First-principles data

[PBE+rVV10L] Co (Fm-3m): volume = 10.7 A^3/atom; vs observed: volume = 11.13 Å³/atom (diffraction)
[revTPSS] Ge₂MgN₄Pb (Cm): electron band mass = 0.56 m₀
[PBE] ordered Si₀.₅Sn₀.₅ (P6₃mc), +1% biaxial strain in the (0001) plane, other dimensions held (remark: doubtful): average in-plane stress (tensile positive) = 1.482 GPa
[PBEsol] ClCsF₂Tl (Imm2): volume = 24.8 A^3/atom
[PET-OMat-S (machine-learned potential)] ordered Hf₀.₄Zr₀.₆N (I4/mmm) (remark: without LO-TO splitting): highest phonon wavenumber at q = 0 (without LO–TO splitting) = 503 1/cm
[PBE] Ga2Al2N3P (Cm), +3.6% uniaxial strain along [010]: volume = 13.7 A^3/atom
[revTPSS] Bi₂MnS₄, 2D slab, +1% biaxial strain in its plane: maximum site-projected spin moment = 4.284 μ_B
[r2SCAN] MgLi (Pm-3m), on the lattice of MgAu: DOS near E_F (about ±0.2 eV) = 0.362 states/eV per atom, mean Fermi speed = 9.695 10⁵ m/s
[EAM (force field)] CoFePt₂ (Pmmm): volume = 12.8 A^3/atom
[LDA] O₆S₂Zr (Pa-3): hole effective mass m_h* harmonically averaged over directions = 2.381 m₀
[WC] fluorite-type PtSn₂: DOS near E_F (about ±0.2 eV) = 0.341 states/eV per atom, mean Fermi speed = 9.015 10⁵ m/s
[rev-vdW-DF2] ordered GeS₀.₁₂₅Se₀.₈₇₅ (Cm), -2.25% uniaxial strain along [010]: E_strain = 1.939 meV per atom, uniaxial stress (tension positive) = -1.181 GPa
[Stillinger-Weber (force field)] Zn6STe5 (Cm): K_0 = 67 GPa
[PBE] InAlN2 (I-42d): relative energy vs. the Pmc21 polymorph = -5.15 meV per atom
[PBE0@PBE] alpha-ClCs (Pm-3m), +1% biaxial strain in the (111) plane, other dimensions held: calculated smallest valence-to-conduction band gap at the same k-point = 7.442 eV; vs observed: unstrained ClCs (Pm-3m): band gap = 8.3 eV
[PBE0@PBE] ordered InGa₀.₅Al₀.₅Se₃ (Cm): calculated smallest valence-to-conduction band gap at the same k-point = 2.126 eV